Calculated properties

KFe(NO₃)(PO₄) (P1̄) was studied in hybrid DFT (HSE06), where its magnitude of the largest Fe magnetic moment within atomic spheres equals 4.01 μ_B.
LiGdMnO3 (Cmcm) was studied in hybrid DFT (HSE06), where its magnitude of the largest Gd magnetic moment within atomic spheres equals 6.84 μ_B and its magnitude of the largest Mn magnetic moment within atomic spheres equals 4.39 μ_B.
Sc₂TiVO₆ (R3) was studied in hybrid DFT (HSE06), where its magnitude of the largest V magnetic moment within atomic spheres equals 2.11 μ_B.
Within hybrid DFT (HSE06), tavorite-type Fe(SO₄)F (C2/c) is found to have a magnitude of the largest Fe magnetic moment within atomic spheres of 4.09 μ_B. Measurements on Fe(SO4)F (C2/c) find an ordered moment of 4.32 μB (for Fe, 2 K, neutron powder diffraction).
Within hybrid DFT (HSE06), SrCaCuO2Br2 (I4mm) is found to have a magnitude of the largest Cu magnetic moment within atomic spheres of 0.67 μ_B.
Rb₂AgCl₂F₂ (I4/mmm) was studied in hybrid DFT (HSE06), where its magnitude of the largest Ag magnetic moment within atomic spheres equals 0.52 μ_B and its magnitude of the largest Cl magnetic moment within atomic spheres equals 0.14 μ_B.
Ba2FeCl6 (P21/c) was studied in hybrid DFT (HSE06), where its magnitude of the largest Fe magnetic moment within atomic spheres equals 3.60 μ_B.
Sr3CoNb2O9 (C2/m) was studied in hybrid DFT (HSE06), where its magnitude of the largest Co magnetic moment within atomic spheres equals 2.62 μ_B.
KCu(CO3)F (Pmc21) was studied in hybrid DFT (HSE06), where its magnitude of the largest Cu magnetic moment within atomic spheres equals 0.77 μ_B.
Within hybrid DFT (HSE06), Y₆RuTe₅ (C2/m) is found to have a magnitude of the largest Ru magnetic moment within atomic spheres of 0.21 μ_B.
Ce8TiS17 (C2/m) was studied in hybrid DFT (HSE06), where its magnitude of the largest Ce magnetic moment within atomic spheres equals 0.81 μ_B and its magnitude of the largest S magnetic moment within atomic spheres equals 0.14 μ_B.
Within hybrid DFT (HSE06), K₂Mn(SO₄)₂·2H₂O (P1̄) is found to have a magnitude of the largest Mn magnetic moment within atomic spheres of 4.30 μ_B.
KCe3S6 (P21/m) was studied in hybrid DFT (HSE06), where its magnitude of the largest Ce magnetic moment within atomic spheres equals 0.96 μ_B.
Within hybrid DFT (HSE06), double perovskite NaSm₂IrO₆ (remark: 4f moments left out) is found to have a magnitude of the largest Ir magnetic moment within atomic spheres of 0.91 μ_B and a magnitude of the largest O magnetic moment within atomic spheres of 0.17 μ_B.
Within hybrid DFT (HSE06), AlMoO(PO₄)₂ (P4/ncc) is found to have a magnitude of the largest Mo magnetic moment within atomic spheres of 0.42 μ_B.
Within hybrid DFT (HSE06), BaTa(PO₄)₂ (C2/m) is found to have a magnitude of the largest Ta magnetic moment within atomic spheres of 0.39 μ_B.